- wolframite-type nickel tungstate, UUDD spin arrangement: HSE06 net spin moment 0.00 μB per atom
- ordered Ge0.5Sn0.5S0.5Te0.5 in P2/m: PET-OMAD-S (machine-learned potential) volume 24.8 Å^3/atom
- corundum-type Ta2Mg4O9 in P-3c1, biaxially strained by -0.75% in the (0001) plane: HSE06 (0001) out-of-plane strain 0.452 %
- Sc4BiSe3 (scandium bismuth selenide) in Pmmm: r2SCAN N(E) within ~0.4 eV of E_F 0.575 states/eV per atom, energy relative to the ordered I4/mmm structure -11.49 meV/atom
- Os6BSi2 in P-62m, lattice fixed to that of Fe6BSi2: PBEsol+SOC N(E) within ~0.2 eV of E_F 0.635 states/eV per atom
- CdLi2GeSe2Te2 in Fmm2: r2SCAN ρ 4.587 g/cc, average nearest-neighbor distance ⟨d_NN⟩ 2.516 Å, lattice parameter a 8.414 Å, b lattice parameter 8.723 Å, c lattice constant 12.07 Å, average Li-site bond length (4 nearest neighbors) 2.625 Å
- zinc hexafluorotitanate in P-31c: SevenNet-0 (machine-learned potential) polycrystalline shear modulus in the Voigt-Reuss-Hill approximation 26.46 GPa, Hill Young's modulus E_H 59.10 GPa, elastic stiffness c11 50.31 GPa, elastic stiffness c12 3.24 GPa, elastic stiffness c13 12.36 GPa, elastic stiffness c33 86.37 GPa
- ZnLaPS in R-3m: PBEsol lowest q = 0 optical phonon frequency ν_opt (minus sign if imaginary) 56.96 1/cm
- Sb8S9 in R-3m, -2.4% uniaxial strain along [1-100]: SevenNet-l3i5+D3(BJ) (machine-learned potential) strain energy per atom 1.696 meV/atom, stress along the uniaxial loading direction (positive for tension) -0.897 GPa
- ordered LaMg3Si0.5Ge0.5 in Amm2: HISS computed band gap 0.00 eV
- intermetallic Pt4Ni3 in R3, FM: HSE12s N(E) within ~0.4 eV of E_F 0.405 states/eV per atom, electron spin polarization in an energy window around E_F -29.05 %, maximum atom-resolved spin moment 1.598 μB
- Na3NpO4 (sodium neptunium oxide) in Fmmm: r2SCAN volume 13.1 Å^3/atom; vs measured: volume = 13.41 Å³/atom (298 K, diffraction)
- SnCdCu2SeTe3 in Cm: vdW-DF2 N(E) within ~0.4 eV of E_F 0.153 states/eV per atom
- intermetallic Ba2IrPtIn4 in Amm2, uniaxial strain ε = -1% along [010]: r2SCAN d_max from Ba to its first coordination shell 3.749 Å, average strain perpendicular to the loading direction 0.432 %
- ordered Sn0.5Ge0.125Si0.375 in Cm, biaxially strained by +0.8% in the (001) plane: r2SCAN N(E) within ~0.2 eV of E_F 0.035 states/eV per atom, strain energy per atom 1.174 meV/atom, mean in-plane stress σ_∥ (positive = tensile) 0.904 GPa
- CaTcF6 in R-3, -2% biaxial strain in the (0001) plane: PET-MAD-S 1.6 (machine-learned potential) strain energy per atom 1.565 meV/atom, mean in-plane stress σ_∥ (positive = tensile) -0.681 GPa
- silver oxide in Fd-3m: HSE06 volume 36.0 Å^3/atom; vs measured: Ag2O (Pn-3m): volume = 17.50 Å³/atom (diffraction)
- Ag3TlZrS4 (silver thallium zirconium sulfide) in P-43m: LAK electron band mass 0.70 m_e
- Mo3TaSe6Te2 in P3m1: rev-vdW-DF2 volume 22.0 Å^3/atom
- NaAgBaFeV2O8 in P3m1, +2% biaxial strain in the (0001) plane: HSE06 (remark: doubtful: a missing or small moment may come from starting with too little spin, or none) computed E_g^dir 3.321 eV
- MgGeO3 in Pbca, -1.5% biaxial strain in the (001) plane: r²SCAN+D3(BJ)-ATM electron band mass 0.40 m_e
- intermetallic TiNb2Sn in P4_2/mmc: AM05 N(E) within ~0.2 eV of E_F 1.589 states/eV per atom
- Ce2CuRuSi2 (cerium copper ruthenium silicide) in P-4m2, biaxially strained by +1.5% in the (001) plane: LDA N(E) within ~0.2 eV of E_F 2.456 states/eV per atom, electron spin polarization in an energy window around E_F 28.49 %, maximum atom-resolved spin moment 0.333 μB
- InSbSSe2 in P3m1: LDA hole effective mass (harmonic mean over directions) 0.477 m_e, median of the optical transition energies 2.882 eV
- Cd2Ba7Li2P12O40 in P-1: MACE-MPA-0 (machine-learned potential) heat of formation -2.68 eV/atom
- AuNaCaGeS4 in C2, biaxially strained by -3% in the (010) plane: mBEEF computed E_g^dir 2.100 eV
- ReCl6 in P-31m, -2% biaxial strain in the (0001) plane: rev-vdW-DF2 N(E) within ~0.2 eV of E_F 0.661 states/eV per atom, electron spin polarization in an energy window around E_F 49.20 %, maximum atom-resolved spin moment 0.729 μB, strain energy per atom 3.779 meV/atom, mean in-plane stress σ_∥ (positive = tensile) -1.039 GPa
- CuZnInSe3 (copper zinc indium selenide) in Cm: PBEsol0 computed E_g^dir 1.513 eV
- intermetallic Ir5Pt3Ni2 in Cm, Cm atomic arrangement with 50% mixed pairs: r2SCAN N(E) within ~0.2 eV of E_F 1.181 states/eV per atom, total energy minus that of the Cm configuration in which 52% of pairs are unlike 14.64 meV/atom
- CCl3F3Ge in C2/m: r²SCAN+D3(BJ) heat of formation -1.40 eV/atom
- MnPdSb4 (manganese palladium antimonide) in P2/m, UUDD spin arrangement: PBEsol volume 21.5 Å^3/atom
- LaNiRuSn2 in P4/nmm: r2SCAN lattice parameter a 4.553 Å, c lattice constant 10.15 Å, ρ 8.462 g/cc, average nearest-neighbor distance ⟨d_NN⟩ 2.718 Å